First-principles data

Compound & Space group & System & Method & Remark & Result & experiment \\
\hline
ZnHfZr & I4mm, tetragonal & - & N12 & - & incompressibility 108 GPa & - \\
Mg4Al & Immm & - & EAM (force field) & - & shear modulus (VRH average) 14.23 GPa; modulus of elasticity (Hill average) 38.23 GPa; VRH Poisson's ratio 0.343; polycrystalline longitudinal elastic wave velocity vl 5.575 km s⁻¹; S-wave velocity of the polycrystalline material 2.726 km s⁻¹; Debye characteristic temperature from elastic data 327.6 K & - \\
Mn3Ti2Y & P4/mmm, tetragonal & - & PBEsol & - & elastic modulus C13 81.25 GPa; elastic modulus C33 202.7 GPa; elastic modulus C44 38.26 GPa; max. atomic spin moment ms 1.572 Bohr magnetons; VRH Poisson's ratio 0.310; polycrystalline longitudinal elastic wave velocity vl 5.399 km s⁻¹ & - \\
AlRh2Nb & Fm-3m, cubic & - & RPA@r2SCAN & - & ΔHf -0.63 eV/atom & - \\
Na3Cs3As2 & R-3m, rhombohedral & - & r2SCAN+SOC & doubtful & harmonic mean of the directional hole effective masses 1.834 m0 & - \\
orthorhombic PtGe & - & - & rMS-RPBEl & - & ΔHf -0.54 eV/atom & formation enthalpy = -90.79 kJ/mol (direct synthesis calorimetry) \\
Ti3MoCuNi & I4/mmm & +2% biaxial strain in the (110) plane & HSE06 & - & near-Fermi-level density of states (DOS, window half-width ≈ 0.4 eV) 0.781 states/eV per atom; E_strain 6.456 meV per atom; mean in-plane stress σ∥ (positive = tensile) 3.448 GPa & - \\
Ga2SbBi & P-4m2, tetragonal & - & PBEsol & - & V/N 30.1 A^3/atom & - \\
Ti2Te5S & Pm, monoclinic & - & LDA & doubtful: it includes the strain energy of another functional's geometry & mixing enthalpy with respect to P21/m TiS3 and P21/m TiTe3 19.88 meV per atom & - \\
In2Te5 & I4/m, tetragonal & - & TASK & - & harmonic mean of the directional hole effective masses 0.568 m0 & - \\
NaAgGe2H6 & Pm & - & r2SCAN & - & V/N 14.3 A^3/atom & - \\
ZnNa3F6 & R3, rhombohedral & - & BEEF-vdW & - & calculated bandgap energy 0.00 eV & - \\
Ga2AsSb & R-3m, rhombohedral & - & HSE06 & - & near-Fermi-level density of states (DOS, window half-width ≈ 0.2 eV) 0.381 states/eV per atom; Fermi velocity averaged over the Fermi surface 10.72 10⁵ m/s & - \\
VTaSi2Sb2 & P4mm, tetragonal & - & r2SCAN & - & V/N 17.3 A^3/atom & - \\
Au5AgPt2 & I4/mmm, tetragonal & -1% uniaxial strain along [110] & LDA & - & near-Fermi-level density of states (DOS, window half-width ≈ 0.2 eV) 0.437 states/eV per atom & - \\
ScTiCu4GeAl & P4/mmm, tetragonal & - & PBEsol & - & near-Fermi-level density of states (DOS, window half-width ≈ 0.2 eV) 0.353 states/eV per atom; shear modulus (VRH average) 47.69 GPa; modulus of elasticity (Hill average) 127.8 GPa; elastic modulus C11 221.8 GPa; elastic modulus C12 58.91 GPa; elastic modulus C13 119.7 GPa & - \\